With GGA-PBE, we obtain for SiTi (Fm-3m) (remark: without LO-TO splitting) a highest optical phonon frequency at Γ of 395 cm⁻¹.

With HSE06@PBE, we obtain for Ga$_8$TeSe$_7$ (P3m1, trigonal) (-2.4% biaxial strain in (0001), no Poisson relaxation) a calculated minimum direct energy gap of 1.273 eV.

With GGA-PBEsol, we obtain for LaYAl$_2$O$_6$ (Imm2, orthorhombic) an electron effective mass of 0.77 m₀.

With GGA-PBEsol, we obtain for RhTe$_2$ (Pa-3, cubic) a volume per atom of 22.4 Å3/atom. As measured, it has a volume of 22.27 Å³/atom (diffraction).

With PBE0@PBE, we obtain for a sheet of Bi2STe2 a calculated minimum direct energy gap of 2.344 eV.

Calculations on SnGeO$_3$ (C2/c, monoclinic) with GGA-PBE yield a mean distance d$_{avg}$ of the 6 nearest atoms from the Sn site of 2.578 Å.

With r²SCAN, we obtain for NaLi$_3$Cr$_2$O$_6$ (P2/c, monoclinic) a largest single-site spin moment (m$_{max}$) of 2.160 μB.

Calculations on PbGeSi10 (Cm) with LDA (remark: doubtful: it includes the strain energy of another functional's geometry) yield a heat of formation of 0.11 eV per atom.

With r²SCAN, we obtain for Al$_2$PAs (P-4m2, tetragonal) a volume per atom of 21.6 Å3/atom.

With GGA-PBEsol, we obtain for Cr$_3$Ge (Pm-3n, cubic) (fixed Cr$_3$Si cell) a calculated energy gap of 0.00 eV. Experimentally, unstrained Cr3Ge (A15, Pm-3n) has a band gap of 0 eV (a metal, no gap).

With GGA-PBEsol, we obtain for AlCu (P4/mmm, tetragonal) (fixed CuNi cell) a mean nearest-neighbour (NN) spacing of 2.422 Å and a mean distance d$_{avg}$ of the 12 nearest atoms from the Al site of 2.536 Å.

Calculations on Mo$_2$TeS$_3$ (Cm, monoclinic) (uniaxial strain ε = +3% along [001]) with LDA yield a calculated energy gap of 0.48 eV.

Calculations on rocksalt NaBr (uniaxial strain ε = +3% along [001]) with GGA-PBE yield a low-frequency dielectric constant of 7.9. As measured, unstrained NaBr (B1, Fm-3m) has a static permittivity of 6.1 (at 2 MHz).

Calculations on TaW$_3$Se$_4$Te$_4$ (P3m1, trigonal) with rVV10 yield a volume per atom of 24.3 Å3/atom.

With vdW-DF-cx, we obtain for Mo2S3Se (Cm) a volume per atom of 18.2 Å3/atom.

Calculations on a sheet of W4Te3S5 (+0.75% biaxial strain in its plane) with GGA-PBEsol yield a calculated energy gap of 0.00 eV.

With PBE0@PBE, we obtain for HCdOCl (P6$_3$mc, hexagonal) (uniaxial strain ε = +1.2% along [11-20]) a calculated energy gap of 4.59 eV.

Calculations on Hg$_2$ZnTe$_3$ (C2, monoclinic) (uniaxial strain ε = +0.5% along [100]) with LDA (remark: doubtful) yield a harmonic mean of the directional hole effective masses of 0.486 m₀.

Calculations on SnWO$_5$ (Cc, monoclinic) (under an applied pressure of 6 GPa) with GGA-PBEsol (remark: doubtful) yield an electron effective mass of 1.27 m₀.

With LDA, we obtain for TiO$_2$ (P3$_2$21, trigonal) a volume per atom of 19.1 Å3/atom. Experiment gives TiO2 (P42/mnm) a volume of 10.41 Å³/atom (diffraction).

Calculations on 6H-SiC (biaxially strained by +1.6% in the (0001) plane) with GFN1-xTB (tight binding) yield a volume per atom of 11.6 Å3/atom. Experimentally, unstrained SiC (6-layer polytype, P63mc) has a volume of 10.36 Å³/atom (diffraction).

Calculations on pyrochlore Ir$_2$Pb$_2$O$_7$ (biaxially strained by +1% in the (111) plane) with PET-OMat-S+D3(BJ) (machine-learned potential) yield a total energy per atom referenced to zero strain of 2.570 meV atom⁻¹ and a mean biaxial stress (tension positive) of 3.235 GPa.

With SevenNet-l3i5 (machine-learned potential), we obtain for Cu$_3$VSeS$_3$ (R3m, rhombohedral) (biaxially strained by +0.75% in the (0001) plane) a volume per atom of 20.6 Å3/atom.

Calculations on 4H-ZnS with r²SCAN yield an energy difference ΔE with respect to the P3m1 phase of 0.85 meV atom⁻¹.

With LDA, we obtain for Ag2In3 (C2/m) (at 2 GPa) (remark: doubtful: the k-mesh, or the interpolation on it, may be too coarse) a DOS within ~0.2 eV of E$_F$ of 0.352 states/eV per atom.

Calculations on AgCuAuSn (F-43m, cubic) with GGA-PBEsol yield a heat of formation of 0.02 eV per atom.

Calculations on BiTaO$_4$ (I4$_1$/amd, tetragonal) (uniaxial strain ∥ [001]: -3%, transverse dimensions constant) with GGA-PBEsol yield a calculated minimum direct energy gap of 3.255 eV. When unstrained BiTaO4 (P-1) is measured, the band gap is 2.77 eV (powder, UV-visible diffuse reflectance).

With GGA-PBE, we obtain for PbGe (P63/mmc) (at 4.5 GPa) a lattice parameter a of 3.871 Å, a unit cell dimension c of 7.722 Å, a density of 9.275 g/cc, a mean nearest-neighbour (NN) spacing of 2.953 Å and a mean distance d$_{avg}$ of the 6 nearest atoms from the Pb site of 2.953 Å.

With GGA-PBE, we obtain for VFe$_2$Rh (R-3m, rhombohedral) a volume per atom of 12.1 Å3/atom.

Calculations on Al$_4$SnO$_8$ (C2/m, monoclinic) with SevenNet-0 (machine-learned potential) yield an incompressibility of 152 GPa.

Calculations on hematite (Fe$_2$O$_3$) ((10-10)-layered antiferromagnetic order) with WC (remark: doubtful: it includes the strain energy of another functional's geometry) yield a ΔE relative to the FM-initialized calculation of -389.1 meV per Fe atom.

Calculations on Na$_4$Br$_3$Cl (Pm-3m, cubic) (biaxially strained by +2% in the (001) plane) with HSE06@PBE yield a calculated energy gap of 5.44 eV.